Computed values

PBE predicts that hafnium zirconium titanium silicide (Hf2ZrTiSi4) (Pm) (strained +0.75% in shear between [010] and [001]) has a DOS near EF (about ±0.2 eV) of 0.253 states/eV per atom.

SevenNet-l3i5 (machine-learned potential) gives Ti12BCSi4 (P-62m) (-0.8% biaxial strain in the (0001) plane) an energy relative to the unstrained structure of 1.429 meV atom⁻¹ and a direction-averaged in-plane stress σip (positive for tension) of -2.000 GPa.

MACE-MPA-0 (machine-learned potential) predicts that Si4Sn3Ge (P-43m) has an average volume per atom of 26.0 A^3/atom.

r2SCAN predicts that sodium scandium fluoride (NaScF4) (P-6) (-1% isotropic strain within the (11-20) plane) has a calculated band gap Eg of 6.62 eV.

In experiments on unstrained Sb2SeTe2 (R-3m), the volume is 30.32 Å³/atom (302 K, diffraction). PET-MAD-S 1.6+D3(BJ) (machine-learned potential) predicts that tetradymite-type Sb2SeTe2 (uniaxial [0001] strain of +1.2%) has an average volume per atom of 31.3 A^3/atom.

PBE gives a sheet of BiCl3 an ionization energy of 7.39 eV.

PET-MAD-S 1.6 (machine-learned potential) gives Hf2CN (P4/mmm) (-1.6% isotropic strain within the (001) plane) (remark: without LO-TO splitting) an ω_max(Γ) of 552 cm-1.

GW (G0W0@PBE) predicts that InBN2 (P3m1) has a calculated band gap Eg of 1.56 eV.